Computed values

Formula; Symmetry; Functional; Result; measured
CoScZrO5; P-1, No. 2; r²SCAN+U; calculated least direct gap 2.74 eV; -
dinickel diphosphate; C2/c, No. 15; r²SCAN+U; calculated least direct gap 3.81 eV; -
Ti3Ru4Sb2; R3m, No. 160; r2SCAN meta-GGA; calculated least direct gap 0.86 eV; -
Cd2GeTe4; I-4; HSE06+D3; "calculated least direct gap 1.34 eV; calculated band gap with spin-orbit coupling 1.05 eV; density 6.15 g/cm³; energy above competing phases 7 meV/atom"; -
ThCuAsSe; P-3m1, No. 164; HSE06 hybrid DFT; "calculated least direct gap 1.90 eV; calculated band gap with spin-orbit coupling 1.28 eV"; -
CuGaO3; Ibca, No. 73; r2SCAN meta-GGA; calculated least direct gap 0.80 eV; -
La2MnN3; Immm, No. 71; r2SCAN meta-GGA; "calculated least direct gap 0.33 eV; calculated band gap with spin-orbit coupling 0.17 eV"; -
RaBiO3; R-3, No. 148; HSE06 hybrid DFT; calculated least direct gap 1.72 eV; -
In2CrO5; Pnma, No. 62; r²SCAN+U; calculated least direct gap 0.26 eV; -
YInN2; P-3m1, No. 164; r2SCAN meta-GGA; calculated least direct gap 1.97 eV; -
RbAl(SeO4)2; P-3, No. 147; HSE06 hybrid DFT; calculated least direct gap 5.99 eV; -
rutile manganese(IV) oxide; -; HSE06 hybrid DFT; calculated least direct gap 2.15 eV; band gap = 0.26 eV (powder)
YBiCoO6; P-1, No. 2; r²SCAN+U+rVV10; calculated least direct gap 1.31 eV; -
Ba2Zn11Mn2As2Te6Se6; P-4m2, No. 115; HSE06 hybrid DFT; "calculated least direct gap 1.39 eV; calculated band gap with spin-orbit coupling 1.25 eV"; -
Ir2WTe6; C2/c, No. 15; r²SCAN+rVV10; calculated least direct gap 0.28 eV; -
V2SF4; P4/nmm, No. 129; r2SCAN meta-GGA; calculated least direct gap 0.68 eV; -
KAg2NbSe4; Ama2, No. 40; HSEsol; "calculated least direct gap 2.25 eV; calculated band gap with spin-orbit coupling 2.21 eV; density 4.69 g/cm³; energy above competing phases 15 meV/atom"; -
BeBPSO8; P2, No. 3; r2SCAN meta-GGA; calculated least direct gap 7.28 eV; -
CsKNaSb; P-3m1; HSEsol; "calculated least direct gap 1.02 eV; calculated band gap with spin-orbit coupling 0.84 eV; density 3.27 g/cm³; energy above competing phases 0 meV/atom"; -
Mg3HfO5; Pc, No. 7; r2SCAN meta-GGA; calculated least direct gap 5.52 eV; -
Li3BiO4; P42/mnm, No. 136; HSE06 hybrid DFT; calculated least direct gap 2.97 eV; -
SrCdAlF7; P21/c, No. 14; r2SCAN meta-GGA; calculated least direct gap 5.61 eV; -
boron subarsenide; Pmna, No. 53; HSE06 hybrid DFT; calculated least direct gap 1.83 eV; B6As (R-3m): smallest direct gap = 3.46 eV (film, room-temperature spectroscopic ellipsometry)
Ba2Zn5Mn2As2Te4Se2; P-4m2, No. 115; HSE06 hybrid DFT; "calculated least direct gap 1.31 eV; calculated band gap with spin-orbit coupling 1.27 eV"; -